| Compound | Space group | System | lab value | Method | Remark | Result |
|---|---|---|---|---|---|---|
| rock-salt BaSe | - | -1.5% biaxial strain in the (001) plane | unstrained BaSe (Fm-3m): volume 35.94 Å³/atom (diffraction) | MS2 | - | V/N 35.4 Å3/atom |
| alpha-Ge | - | at 3 GPa | Ge (Fd-3m) at ambient pressure: bulk modulus 77 GPa (298 K) | PET-OMAD-S (machine-learned potential) | - | bulk modulus B_0 77 GPa |
| trigonal W₂NbCN₂ | P3m1 | - | - | DFT-r2SCAN | - | ρ_ab (phonon-limited, 300 K) 30.17 μΩ cm; phonon-limited resistivity along the c axis at 300 K 40.44 μΩ cm; λ 0.701; electron mean free path λ (300 K) 4.943 nm |
| zinc-blende CdTe | - | - | band gap 1.45 eV (bulk) | PBE0 | - | computed energy band gap 2.14 eV |
| NaSbF6 | Fm-3m | -1.5% uniaxial strain along [111] | - | DFT (LDA) | - | computed energy band gap 4.58 eV |
| tetragonal ordered Cd₀.₅Zn₀.₅S | P4̄m2 | at 0.5 GPa | - | Stillinger-Weber (force field) | - | V/N 22.0 Å3/atom |
| MgZnO2 | P3m1 | -0.75% biaxial strain in the (0001) plane | - | DFT (LDA) | - | V/N 11.5 Å3/atom |
| B1 YSe | - | - | - | r2SCAN+rVV10 | - | electronic DOS in a window of about ±0.2 eV centered on the Fermi energy 0.488 states/eV per atom; Fermi velocity averaged over the Fermi surface 8.661 10⁵ m/s |
| BN | F-43m | - | volume 5.91 Å³/atom (diffraction) | PBE+D3 | - | V/N 5.9 Å3/atom |
| Al2PAs | P-4m2 | - | - | DFT-HSE06 | - | computed lowest direct bandgap 2.142 eV |
| tetragonal InB₃P₄ | I4̄2m | - | - | SCAN | doubtful: it includes the strain energy of another functional's geometry | E_form -0.14 eV/atom |
| trigonal RuIr | P3̄m1 | - | - | DFT-r2SCAN | - | electronic DOS in a window of about ±0.2 eV centered on the Fermi energy 0.812 states/eV per atom; Fermi velocity averaged over the Fermi surface 5.635 10⁵ m/s; direction-averaged Drude plasma frequency 8.186 eV; ħω_p,ab 8.601 eV; intraband plasma energy for polarisation parallel to the c axis 7.285 eV; mean ρ_0 × λ over crystal directions 5.130 10⁻¹⁶ Ω m² |
| LuHgSn | F-43m | - | - | PET-OMAD-S (machine-learned potential) | - | G_H 5.17 GPa; E_VRH 15.11 GPa; elastic stiffness c11 69.40 GPa; elastic stiffness c12 60.87 GPa; elastic stiffness c44 5.89 GPa; ν_VRH 0.461 |
| rhombohedral Y₂C | R3̄m | +3% uniaxial strain along [0001] | - | DFT-r2SCAN | - | electronic DOS in a window of about ±0.2 eV centered on the Fermi energy 0.789 states/eV per atom; Fermi velocity averaged over the Fermi surface 2.407 10⁵ m/s; direction-averaged Drude plasma frequency 2.472 eV; ħω_p,ab 2.853 eV; intraband plasma energy for polarisation parallel to the c axis 1.432 eV; mean ρ_0 × λ over crystal directions 20.01 10⁻¹⁶ Ω m² |
| AlB2-type TaB₂ | P6/mmm | - | - | DFT-PBEsol | - | basal-plane resistivity scaling figure of merit (ρ_0λ) 5.769 10⁻¹⁶ Ω m²; ρ_0 × λ (∥ c) 5.556 10⁻¹⁶ Ω m² |
| tetragonal B₂AsSb | P4̄m2 | - | - | GW (G0W0 from PBE) | - | computed energy band gap 1.27 eV |